compound	symmetry	experiment	functional	ΔH_f [eV per atom]
Sr3PuRe2N8	P-3m1	-	r2SCAN meta-GGA	-1.0
Sr2CoPtO6	P21/c	-	r2SCAN+U	-1.9
Na3Sr2TaO6	C2/m	-	r2SCAN meta-GGA	-2.7
RhPd2Zn3Ga3	P-62m	-	r2SCAN meta-GGA	-0.4
BeInAlS4	I-4	-	r2SCAN meta-GGA	-1.1
BeIn2Se4	I-4	-	r2SCAN+rVV10	-0.7
Ti3NbAl2	P-3m1	-	r2SCAN meta-GGA	-0.4
Li3Mg3In2	R3m	-	r2SCAN meta-GGA	-0.3
NiPS4	P-1	-	r2SCAN+rVV10	-0.2
(H5O2)2(SO4)	P-421c	-	r2SCAN+rVV10	-1.2
Ba3Sr2Mg2Au4	P-3m1	-	r2SCAN+rVV10	-0.5
Fr5AmO6	C2/m	-	r2SCAN meta-GGA	-1.7
Hf2Au2Zn15	R-3m	-	r2SCAN meta-GGA	-0.2
NaTl3Cl6	P21/c	-	r2SCAN+rVV10	-1.3
Mn2CrGeSe6	R3	-	r2SCAN meta-GGA	-0.6
MgZr2In5	Pbam	-	r2SCAN meta-GGA	-0.3
YMn2BC	Cm	-	r2SCAN meta-GGA	-0.3
C5H5BBrNO2	P21/c	-	r2SCAN+rVV10	-0.5
CaZn2Si2	P4/nmm	-	r2SCAN meta-GGA	-0.3
KO2	Immm	KO2 (I4/mmm): formation enthalpy = -0.9843 eV/atom (298.15 K, National Bureau of Standards evaluation of measured thermochemical data)	r2SCAN meta-GGA	-0.9
Y2RuPt3Ga4	P-4m2	-	r2SCAN meta-GGA	-0.9
Ba4Pt2Cl	R-3m	-	r2SCAN+rVV10	-1.2
NiRhCm2O6	P21/c	-	r2SCAN+U	-2.4
YAgGa2Al	I-4m2	-	r2SCAN meta-GGA	-0.5